{"formula": "hexagonal Ba5As3H", "sg": "P63/mcm, No. 193", "xc": "r2SCAN+rVV10 shifted to the HSE06 gap", "calculated absorption edge offset above Eg [eV]": 0.30, "lowest photon energy with direct absorption coefficient α_dir ≥ 10 μm⁻¹ [eV]": 1.98, "direct optical absorption coefficient α at λ = 589 nm [per μm]": 14, "ideal PCE at 0.5 μm absorber thickness (direct transitions only) [%]": 26.5}
{"formula": "orthorhombic Dy2ZrS5", "sg": "Pnma, No. 62", "xc": "DFT-r2SCAN", "mean atoms-in-molecules (AIM) basin volume for Dy [Å³]": 15.3, "mean atoms-in-molecules (AIM) basin volume for Zr [Å³]": 12.3, "mean atoms-in-molecules (AIM) basin volume for S [Å³]": 23.9}
{"formula": "monoclinic Ag2Ga8Al", "sg": "C2/m, No. 12", "xc": "DFT-r2SCAN", "interband contribution to ε2 at 3 eV": 15, "interband contribution to ε2 at 5 eV": 3.3}
{"formula": "orthorhombic HfZrSi", "sg": "Ima2, No. 46", "xc": "DFT-r2SCAN", "interband contribution to ε2 at 3 eV": 16, "interband contribution to ε2 at 5 eV": 8.0}
{"formula": "MnCo4", "sg": "I4/m", "xc": "DFT-r2SCAN", "mean Bader charge on manganese atoms [e]": 0.49, "mean Bader charge on cobalt atoms [e]": -0.12}
{"formula": "monoclinic CoC6O2N6H8", "sg": "C2/m, No. 12", "xc": "r2SCAN+rVV10 shifted to the HSE06 gap", "lowest photon energy with direct absorption coefficient α_dir ≥ 1 μm⁻¹ [eV]": 5.73, "calculated absorption edge offset above Eg [eV]": 1.56, "lowest photon energy with direct absorption coefficient α_dir ≥ 10 μm⁻¹ [eV]": 5.77, "direct optical absorption coefficient α at λ = 589 nm [per μm]": 0.00, "ideal PCE at 0.5 μm absorber thickness (direct transitions only) [%]": 0.0}
{"formula": "orthorhombic BaGa2Ge2", "sg": "Cmcm, No. 63", "xc": "DFT-r2SCAN", "real part of the dielectric function at 633 nm": 15, "dielectric loss factor ε″ at 633 nm wavelength": 32}
{"formula": "trigonal C6H15N3OP2", "sg": "P-3, No. 147", "xc": "r2SCAN+rVV10", "cell volume per atom [Å3/atom]": 8.7, "experiment": "volume 9.28 Å³/atom (173 K, diffraction)"}
{"formula": "orthorhombic NaAg2Cl4", "sg": "Imma, No. 74", "xc": "r2SCAN+rVV10", "reflectance at 450 nm [%]": 5, "reflectance at 550 nm [%]": 5, "reflectance at 633 nm [%]": 6, "reflectance at 650 nm [%]": 7}
{"formula": "MgAg2Ga8", "sg": "C2/m", "xc": "DFT-r2SCAN", "unscreened Drude plasma energy [eV]": 5.49, "lowest principal unscreened plasma frequency [eV]": 4.69, "lowest plasmon frequency [eV]": 12.73, "Q_LSP (−ε′/ε″) at 633 nm": 0.69, "αs (opaque sample) [%]": 25, "visible light transmission (VLT) through a 10 nm film [%]": 16}
{"formula": "BaSrZnS3", "sg": "Pnma", "xc": "r2SCAN+rVV10", "C44 [GPa]": 26.6, "C55 [GPa]": 34.6, "C66 [GPa]": 31.0}
{"formula": "ZnHfTeO6", "sg": "P-31c", "xc": "DFT-r2SCAN", "cell volume per atom [Å3/atom]": 11.8}
{"formula": "tetragonal Rh8Al", "sg": "I4/mmm, No. 139", "xc": "DFT-r2SCAN", "interband contribution to ε2 at 0.5 eV": 235, "interband contribution to ε2 at 0.75 eV": 115, "interband contribution to ε2 at 1 eV": 78, "interband contribution to ε2 at 1.25 eV": 59, "interband contribution to ε2 at 1.5 eV": 44, "interband contribution to ε2 at 2 eV": 28}
{"formula": "Tl3AcBi2Te6", "sg": "C2/m", "xc": "r2SCAN+rVV10", "mean Bader charge on thallium atoms [e]": 0.46, "mean Bader charge on bismuth atoms [e]": 0.84, "mean Bader charge on actinium atoms [e]": 1.89, "mean Bader charge on tellurium atoms [e]": -0.82}
{"formula": "WFe3Pt12", "sg": "P4/mmm", "xc": "DFT-r2SCAN", "DOS(EF) [per eV per atom]": 0.63}
{"formula": "monoclinic KSO2Cl", "sg": "P21, No. 4", "xc": "DFT-HSE06", "calculated Eg^dir [eV]": 4.51, "calculated band gap with SOC [eV]": 4.41}
{"formula": "tetragonal Pd5AgSi", "sg": "P4/mmm, No. 123", "xc": "DFT-r2SCAN", "interband contribution to ε2 at 3 eV": 11, "interband contribution to ε2 at 5 eV": 5.2}
{"formula": "rhombohedral Fr2GeTe3O12", "sg": "R-3m, No. 166", "xc": "DFT-r2SCAN", "mean Bader charge on francium atoms [e]": 0.93, "mean Bader charge on germanium atoms [e]": 2.62, "mean Bader charge on tellurium atoms [e]": 3.50, "mean Bader charge on oxygen atoms [e]": -1.25}
{"formula": "trigonal Ag4GaAl2", "sg": "P3m1, No. 156", "xc": "DFT-r2SCAN", "mean atoms-in-molecules (AIM) basin volume for Ag [Å³]": 18.8, "mean atoms-in-molecules (AIM) basin volume for Ga [Å³]": 16.0, "mean atoms-in-molecules (AIM) basin volume for Al [Å³]": 12.8}
{"formula": "monoclinic BaAgCuCl5", "sg": "C2/c, No. 15", "xc": "r2SCAN+U+rVV10", "plasma energy ħω_p [eV]": 0.52, "Fermi-surface rms average of vF [×10⁵ m/s]": 1.12, "electrical resistivity times electron MFP [×10⁻¹⁶ Ω m²]": 222, "minimum unscreened plasma frequency [eV]": 0.27, "largest intraband plasma frequency [eV]": 0.68, "resistivity × MFP along the best axis [×10⁻¹⁶ Ω m²]": 131}
{"formula": "Ca2IrCu3Ga4", "sg": "P-4m2", "xc": "DFT-r2SCAN", "DOS(EF) [per eV per atom]": 0.36}
{"formula": "monoclinic Ca2NbWO6", "sg": "P21/c, No. 14", "xc": "DFT-HSE06", "calculated Eg^dir [eV]": 1.41}
{"formula": "RbCuPaSe3", "sg": "Cmcm", "xc": "r2SCAN+rVV10 shifted to the HSE06 gap", "refractive index n along [100] at λ = 589 nm": 2.62, "b-axis refractive index at 589 nm": 2.30, "RI at 589 nm (along c)": 2.68}
{"formula": "monoclinic Rb2LiPaTe4", "sg": "P2/m, No. 10", "xc": "r2SCAN+rVV10", "formation energy per atom [eV/atom]": -1.15}